Calculated properties

r²SCAN predicts that Ag2AuAl in #12 has a heat of formation of -0.14 eV per atom. r²SCAN predicts that NaPaF6 in Fm-3m has a heat of formation of -3.81 eV per atom. r²SCAN predicts that La15Rh5Cd2 in R3m has a heat of formation of -0.53 eV per atom. r²SCAN predicts that Nb2RhPd6 in #12 has a heat of formation of -0.38 eV per atom. r²SCAN gives Y2TiNbGe2 in #115 a heat of formation of -0.77 eV per atom. r²SCAN+U+rVV10 gives Cs2CaMnI6 in P-3m1 a heat of formation of -1.54 eV per atom. r²SCAN predicts that SmCuSn in P63/mmc has a heat of formation of -0.65 eV per atom. r²SCAN gives YSF in R-3m a heat of formation of -3.32 eV per atom. r²SCAN+rVV10 gives C10H8O4 in #15 a heat of formation of -0.25 eV per atom. r²SCAN gives Zr2AuZn2 in #12 a heat of formation of -0.37 eV per atom. r²SCAN+U+rVV10 predicts that RbCo2MnBr8 in #148 has a heat of formation of -0.92 eV per atom. r²SCAN predicts that MgCu4Sn-type YMgNi4 has a heat of formation of -0.34 eV per atom. r²SCAN predicts that D023 zirconium trialuminide has a heat of formation of -0.53 eV per atom. As measured, it has a formation enthalpy of -206.4 kJ/mol, or -0.5348 eV/atom (D023 tetragonal (tI16), 298 K, solution calorimetry in liquid Al). r²SCAN+rVV10 gives Rb4CdSb2 in #166 a heat of formation of -0.52 eV per atom. r²SCAN+rVV10 predicts that C10H8Cl2O4 in #2 has a heat of formation of -0.36 eV per atom. r²SCAN+rVV10 gives potassium hexabromoosmate in #139 a heat of formation of -1.04 eV per atom. r²SCAN+rVV10 gives Ba3ZrS5 in I4/mcm a heat of formation of -2.23 eV per atom. r²SCAN gives Pb3Si2O7 in #167 a heat of formation of -2.19 eV per atom. r²SCAN predicts that LuOsB4 in Pbam has a heat of formation of -0.63 eV per atom. r²SCAN gives Ga3Al8 in C2/m a heat of formation of 0.05 eV per atom. r²SCAN gives Ca2Mg3Al in #166 a heat of formation of -0.16 eV per atom. r²SCAN predicts that Mn3Pd12Sn in #123 has a heat of formation of -0.39 eV per atom. r²SCAN gives SrCuMg30O32 in P4/mmm a heat of formation of -2.86 eV per atom. r²SCAN predicts that TiMo8 in #12 has a heat of formation of -0.09 eV per atom.